Calculations on orthorhombic NiBaO2 [Cmcm, no. 63] ((100) in-plane biaxial strain of +1.6%) with HSE06 yield a lattice constant a of 5.710 angstrom, a b of 9.286 angstrom, a c of 4.864 angstrom, a D_calc of 5.873 g/cm^3, an average nearest-neighbor distance of 2.079 angstrom and a shortest bond length from Ni to its first coordination sphere of 1.881 angstrom. Measurements on NiBaO2 (Cmcm) find a = 5.735, b = 9.19, c = 4.755 Å (diffraction, on the paper's own axes).
With r2SCAN+D3(BJ), we obtain for trigonal PdPt2Se6 [P-31m, no. 162] (ordering with P-31m symmetry, 67% of pairs unlike) a lattice constant a of 6.487 angstrom, a c of 5.022 angstrom, a D_calc of 8.806 g/cm^3 and an average nearest-neighbor distance of 2.513 angstrom.
Calculations on Heusler-type Mn3Si with PBEsol (remark: doubtful) yield a lattice constant a of 5.564 angstrom, a D_calc of 7.438 g/cm^3 and an average nearest-neighbor distance of 2.409 angstrom. When it is measured, a = 5.722 Å (DO3) and the density is 6.6 g/cm³ (cubic, theoretical density).
Calculations on tetragonal MoGd2O6 [I-42m, no. 121] (4 GPa) with PBEsol yield a lattice constant a of 4.053 angstrom, a c of 15.44 angstrom, a D_calc of 6.633 g/cm^3, an average nearest-neighbor distance of 1.990 angstrom, a shortest bond length from Mo to its first coordination sphere of 1.762 angstrom and a maximum first-shell bond length around molybdenum of 1.762 angstrom.
Calculations on monoclinic GaSr2P2O8F2 [P2_1/c, no. 14] with r²SCAN yield a lattice constant a of 8.150 angstrom, a b of 7.293 angstrom, a c of 13.49 angstrom, a D_calc of 4.089 g/cm^3, an average nearest-neighbor distance of 1.729 angstrom and a lattice angle β of the conventional cell of 106.7 deg.
Calculations on tetragonal Ga2NbV2 [P4/mbm, no. 127] (-1.6% [110] uniaxial strain) with r²SCAN yield a lattice constant a of 6.743 angstrom, a c of 3.252 angstrom, a D_calc of 7.507 g/cm^3, an average nearest-neighbor distance of 2.493 angstrom, a shortest bond length from Nb to its first coordination sphere of 2.645 angstrom and a maximum first-shell bond length around niobium of 3.252 angstrom.
Calculations on Mn2Al [I4/mmm] (-1% biaxial strain in the (110) plane) with r²SCAN yield a lattice constant a of 2.769 angstrom, a c of 8.713 angstrom, a D_calc of 6.803 g/cm^3, an average nearest-neighbor distance of 2.374 angstrom, a shortest bond length from Al to its first coordination sphere of 2.481 angstrom and a maximum first-shell bond length around aluminum of 2.813 angstrom.
With PBEsol, we obtain for Y2FeC [Immm] (-1% biaxial strain in the (001) plane) a lattice constant a of 3.464 angstrom, a b of 3.596 angstrom, a c of 12.78 angstrom, a D_calc of 5.125 g/cm^3, an average nearest-neighbor distance of 2.098 angstrom and a shortest bond length from Fe to its first coordination sphere of 1.798 angstrom.
With r²SCAN, we obtain for K2FeRuO6 [R3m] (-1.5% uniaxial strain along [0001]) a lattice constant a of 5.229 angstrom, a c of 16.98 angstrom, a D_calc of 4.103 g/cm^3, an average nearest-neighbor distance of 2.065 angstrom, a shortest bond length from Fe to its first coordination sphere of 1.877 angstrom and a maximum first-shell bond length around iron of 1.879 angstrom.
Calculations on Mn2S3 [R-3c] with PBEsol yield a lattice constant a of 5.684 angstrom, a c of 15.52 angstrom, a D_calc of 4.728 g/cm^3, an average nearest-neighbor distance of 2.270 angstrom, a shortest bond length from S to its first coordination sphere of 2.270 angstrom and a maximum first-shell bond length around sulfur of 2.303 angstrom.
Calculations on chalcopyrite GaCuSe2 [I-42d, no. 122] with PBEsol yield a lattice constant a of 5.590 angstrom, a c of 11.12 angstrom, a D_calc of 5.568 g/cm^3 and an average nearest-neighbor distance of 2.402 angstrom. Experimentally, it has a = 5.618 Å and a density of 5.56 g/cm³ (chalcopyrite).
With PBEsol, we obtain for orthorhombic GaIn4AsSb4 [Imm2, no. 44] a lattice constant a of 4.489 angstrom, a b of 4.490 angstrom, a c of 31.74 angstrom, a D_calc of 5.665 g/cm^3 and an average nearest-neighbor distance of 2.725 angstrom.
With HSE06, we obtain for monoclinic CuYSTe [P2_1/c, no. 14] a lattice constant a of 6.329 angstrom, a b of 7.410 angstrom, a c of 7.393 angstrom, a D_calc of 5.989 g/cm^3, an average nearest-neighbor distance of 2.491 angstrom and a lattice angle β of the conventional cell of 93.41 deg.
With PBEsol, we obtain for orthorhombic AuSmGe [Cmc2_1, no. 36] a lattice constant a of 4.436 angstrom, a b of 7.688 angstrom, a c of 7.698 angstrom, a D_calc of 10.63 g/cm^3, an average nearest-neighbor distance of 2.752 angstrom and a shortest bond length from Au to its first coordination sphere of 2.580 angstrom.
Calculations on trigonal CrV2S4Se2 [P3m1, no. 156] ((0001) in-plane biaxial strain of +1.5%) with rev-vdW-DF2 yield a lattice constant a of 3.217 angstrom, a c of 18.55 angstrom, a D_calc of 4.396 g/cm^3, an average nearest-neighbor distance of 2.386 angstrom, a shortest bond length from Se to its first coordination sphere of 2.427 angstrom and a maximum first-shell bond length around selenium of 2.429 angstrom.
With r²SCAN, we obtain for rhombohedral Zn2Hg2CdSe5 [R3m, no. 160] a lattice constant a of 4.209 angstrom, a c of 104.2 angstrom, a D_calc of 6.477 g/cm^3 and an average nearest-neighbor distance of 2.545 angstrom.